We ran MS2 on TaNb3CN3 (space group R3m) and found that its computed band gap is 0.0 eV. When InAlPSb (space group Pmm2) (+1.5% biaxial strain in the (010) plane) is calculated with GW (G₀W₀@PBE), the computed band gap is 0.8 eV. When cubic cesium lead bromide (space group Pm$\bar{3}$m, no. 221) (applied [001]–[110] shear of +2.25%) is calculated with LAK, the computed band gap is 2.4 eV. We ran DFT (PBEsol) on SnCd$_3$Se$_2$Te$_2$ (space group C2/m, no. 12) (under biaxial strain of -1% in the (001) plane) and found that its computed band gap is 0.0 eV. Experimentally, CoS2 (Pa-3) has a band gap of 0 eV (a metal, no gap). When pyrite cobalt disulfide is calculated with r2SCAN meta-GGA, the computed band gap is 0.0 eV. When SnS2 (P-3m1) is measured, the band gap is 2.34 eV (indirect absorption edge at 5-300 K). We ran HSE06 hybrid DFT on SnS$_2$ (tin disulfide) (space group I$\bar{4}$2d, no. 122) and found that its computed band gap is 2.9 eV. When BaSrHf2O6 (space group P4/mmm, No. 123) is calculated with DFT-LDA, the computed band gap is 3.5 eV. We ran DFT-LDA on PbAl$_2$HfO$_6$ (space group R32, no. 155) and found that its computed band gap is 2.3 eV. We ran DFT-LDA on gamma-cobalt orthosilicate (under biaxial strain of +1.5% in the (001) plane) and found that its computed band gap is 0.0 eV. Measurements on ScN (Fm-3m) find a band gap of 0.9 eV. When layered hexagonal scandium nitride is calculated with HSEsol, the computed band gap is 1.4 eV. We ran SCAN on TaVO$_5$ (space group Pm, no. 6) and found that its computed band gap is 0.9 eV. When VPO$_5$ (vanadyl phosphate) (space group C2/m, no. 12) (applied [010]–[100] shear of +1.5%) is calculated with HSE06 hybrid DFT, the computed band gap is 3.3 eV.